Calculated properties

Ge2SeTe (space group Pmc21, #26), nanosheet, 1-layer; r2SCAN+rVV10; cleavage energy: 0.43 J/m2
Sn2SO, nanosheet; DFT-HSE06 (remark: doubtful: it includes the strain energy of another functional's geometry); energy of mixing from SnO and SnS as such sheets: 110.8 meV/atom
GeSiO4 (space group Cmmm, #65), (010)-oriented surface, slab thickness = 12.3 Å; PBE+D3(BJ); electron affinity: 5.53 eV
Mo3W2Si3 (space group C2/c, #15), point defect Bi_{Si} (next to 4 Mo, 2 Si and 4 W), site fraction 1/12; DFT-r2SCAN; density of states within about 0.4 eV of the Fermi level: 0.579 states/eV per atom
W2TiZrN2 (space group Amm2, #38), (010)-oriented surface, slab thickness = 7.0 Å; DFT-r2SCAN (remark: doubtful: the cell's symmetry or starting geometry may have kept it from a lower structure); work function: 4.41 eV
α-Ga2O3; DFT-r2SCAN; shear modulus (Hill average): 103.8 GPa; Young's modulus (Hill average): 271.4 GPa; elastic constant C11: 412.0 GPa; elastic constant C12: 186.6 GPa; elastic constant C13: 137.3 GPa; elastic constant C33: 376.9 GPa; vs measured: Ga2O3 (R-3c): Young's modulus = 283.4 GPa (film, (0001) face, nanoindentation); Ga2O3 (β, C2/m): shear modulus = 88 GPa (Voigt average from measured single-crystal stiffnesses)
SrCa4S5 (space group R-3m), (11-20) surface, 8.1 Å film; DFT-r2SCAN; ionization energy: 4.61 eV
KLaSi2O6 (space group Pmn21); DFT-PBEsol; mean electron effective mass: 0.54 m_e
KO3Br (space group R3m, #160), (11-20)-oriented surface, slab thickness = 11.8 Å; DFT-PBEsol; ionization energy: 6.53 eV
diamond-cubic Ge (space group Fd-3m, #227), (110)-oriented surface, 8.0-Å-thick slab passivated with hydrogen; DFT-PBE; surface energy relative to the bulk and H2 molecules: 0.377 J/m²
MoWTe3Se, nanosheet; HSE06@PBE; computed band gap: 1.71 eV
Mo3W (space group R-3m, #166), (0001)-oriented surface, slab thickness = 5.5 Å; DFT-PBE; work function: 4.05 eV